Computed values

- beta-InSe, freestanding sheet, 3 layers: DFT-LDA electron affinity χ 5.09 eV [expt.: InSe (layered, R3m): electron affinity 4.45 eV (few layers)]
- ordered In<sub>0.75</sub>Al<sub>0.25</sub>Te<sub>0.25</sub>Se<sub>0.75</sub> (P3m1, #156): HSE06+D3(BJ) calculated VBM–CBM gap 0.89 eV
- B3 MgO(110) surface, 9.8 Å film: HSE06@PBE calculated VBM–CBM gap 4.44 eV [expt.: bulk MgO (Fm-3m): band gap 7.8 eV]
- LiSbO3 (R-3), (11-20) surface, 5.2 Å film: DFT (PBEsol) E<sub>surf</sub> 1.00 J/m^2
- GaIn<sub>2</sub>Al<sub>3</sub>P<sub>3</sub>As<sub>3</sub> (Cm, #8): PBEsol+D3(BJ) electron effective mass 0.10 m_e
- PdTaNbSe6 (Cm), sheet, 2 layers: PBE+D3(BJ) mean distance to the closest neighbouring atom 2.532 angstrom, vertical distance between the top and bottom atoms 10.00 angstrom, average spacing between neighboring layers 6.082 angstrom
- GaAlN2 (P3m1): DFT (PBE) atomic volume 11.2 Å^3/atom
- BiSbS<sub>2</sub>I<sub>2</sub> (Pmc2<sub>1</sub>, #26), freestanding sheet, 1 layer: PBEsol+D3(BJ) electron affinity χ 4.46 eV